{"formula": "Co4 Mo1 Ti1", "sg": "F-43m", "case": "uniaxial strain ε = +1.5% along [111]", "xc": "PBEsol", "average volume per atom [Å3/atom]": 11.8}
{"formula": "S3 W1", "sg": "P4/ncc", "xc": "PBE", "average volume per atom [Å3/atom]": 27.8}
{"formula": "PbMgS2", "sg": "R3m", "xc": "rev-vdW-DF2", "average volume per atom [Å3/atom]": 28.1}
{"formula": "orthorhombic SiSe2", "sg": "Ibam", "case": "+3% biaxial strain in the (100) plane", "observed": "unstrained SiSe2 (Ibam): volume = 28.28 Å³/atom (diffraction)", "xc": "r2SCAN+D3(BJ)", "average volume per atom [Å3/atom]": 29.1}
{"formula": "Bi1 Cl2 Pr1 Te2", "sg": "P4mm", "xc": "MACE-MPA-0+D3(BJ) (machine-learned potential)", "average volume per atom [Å3/atom]": 27.8}
{"formula": "Ag2Li4BiSb", "sg": "P4/nmm", "case": "+0.5% uniaxial strain along [100]", "xc": "PET-OMat-S (machine-learned potential)", "average volume per atom [Å3/atom]": 18.9}
{"formula": "In1 O4 Ta1", "sg": "Cmmm", "observed": "In1 O4 Ta1 (P2/c): volume = 11.98 Å³/atom (diffraction)", "xc": "r2SCAN", "average volume per atom [Å3/atom]": 12.4}
{"formula": "C1 Si1 Sn2", "sg": "P3m1", "case": "uniaxial strain ε = -1.2% along [0001]", "xc": "PBEsol", "average volume per atom [Å3/atom]": 21.2}
{"formula": "ordered AlSb0.5As0.5", "sg": "P-4m2", "xc": "r2SCAN", "average volume per atom [Å3/atom]": 26.1}
{"formula": "O8 Sc1 Ta2 Y1", "sg": "P2", "case": "uniaxial strain ε = +0.8% along [010]", "xc": "PBEsol", "average volume per atom [Å3/atom]": 12.1}
{"formula": "K1 La1 Nb1 O6 Zr1", "sg": "F-43m", "case": "at 5 gigapascals", "xc": "SevenNet-0 (machine-learned potential)", "average volume per atom [Å3/atom]": 13.7}
{"formula": "In3 N1 P2", "sg": "P3m1", "xc": "PET-OMat-S (machine-learned potential)", "average volume per atom [Å3/atom]": 22.8}
{"formula": "ordered GaAs0.25Sb0.75", "sg": "Fmm2", "xc": "PBE", "average volume per atom [Å3/atom]": 28.4}
{"formula": "Al2 In1 Sb3", "sg": "P3m1", "case": "uniaxial strain ε = +1.5% along [1-100]", "xc": "PBE", "average volume per atom [Å3/atom]": 32.4}
{"formula": "Cl3 Ti1", "sg": "P-31m", "observed": "Cl3 Ti1 (R-3): volume = 24.04 Å³/atom (diffraction)", "xc": "PBE+D3(BJ)", "average volume per atom [Å3/atom]": 22.4}
{"formula": "Ga1 Mn1 Ni2", "sg": "Fm-3m", "xc": "PBEsol", "average volume per atom [Å3/atom]": 11.7}
{"formula": "fluorite CdF2", "observed": "volume = 13.03 Å³/atom (diffraction)", "xc": "LDA+U", "average volume per atom [Å3/atom]": 12.5}
{"formula": "Hg2Zn2SeSTe2", "sg": "P3m1", "xc": "optB88-vdW+U", "average volume per atom [Å3/atom]": 28.7}
{"formula": "ordered Ge1.5Si1.5N4", "sg": "Pm", "case": "under biaxial strain of +2.4% in the (100) plane", "xc": "PBE", "average volume per atom [Å3/atom]": 12.1}
{"formula": "ordered MgSn0.5Ge0.5O3", "sg": "R3", "case": "under biaxial strain of +1% in the (11-20) plane", "xc": "rigid-ion Morse (force field)", "average volume per atom [Å3/atom]": 10.5}
{"formula": "Co1 Mo2 S4", "sg": "C2/m", "case": "under biaxial strain of +0.5% in the (001) plane", "observed": "unstrained Co1 Mo2 S4 (C2/m): volume = 15.82 Å³/atom (diffraction)", "xc": "PBEsol", "average volume per atom [Å3/atom]": 14.7}
{"formula": "ordered CdSe0.5Te0.5", "sg": "P3m1", "case": "under biaxial strain of -1.5% in the (0001) plane", "xc": "PBEsol", "average volume per atom [Å3/atom]": 30.3}
{"formula": "B2 Ga1 N2 P1", "sg": "P3m1", "case": "at 8 gigapascals", "xc": "PBEsol", "average volume per atom [Å3/atom]": 9.3}
{"formula": "B20 MnSi", "sg": "P213", "case": "uniaxial strain ε = -2.4% along [110]", "observed": "unstrained MnSi (P213): volume = 11.82 Å³/atom (diffraction)", "xc": "PBEsol", "average volume per atom [Å3/atom]": 11.0}
{"formula": "C1 Si1", "sg": "P3m1", "observed": "C1 Si1 (R3m): volume = 10.36 Å³/atom (diffraction)", "xc": "PW91", "average volume per atom [Å3/atom]": 10.5}
{"formula": "ordered Ga0.75Al0.25N", "sg": "Cm", "xc": "GFN1-xTB (tight binding)", "average volume per atom [Å3/atom]": 12.8}
{"formula": "Ba1 Cl2 O2 Zr1", "sg": "P4mm", "case": "at 16 gigapascals", "xc": "PBEsol", "average volume per atom [Å3/atom]": 15.5}
{"formula": "Bi1 O6 Rb1 Zr2", "sg": "P4/mmm", "xc": "MACE-MPA-0+D3(BJ) (machine-learned potential)", "average volume per atom [Å3/atom]": 14.5}
{"formula": "Co1 Cu1 Pt1", "sg": "P3m1", "case": "under biaxial strain of +4.5% in the (0001) plane", "xc": "PBE", "average volume per atom [Å3/atom]": 13.9}
{"formula": "GaBNAs", "sg": "Pmn21", "xc": "PET-MAD-S 1.6 (machine-learned potential)", "average volume per atom [Å3/atom]": 12.5}
{"formula": "H2 Li2 O1 Te1", "sg": "Pm", "xc": "LDA", "average volume per atom [Å3/atom]": 12.4}
{"formula": "Ti2CGe MAX phase", "xc": "PBE", "average volume per atom [Å3/atom]": 13.4}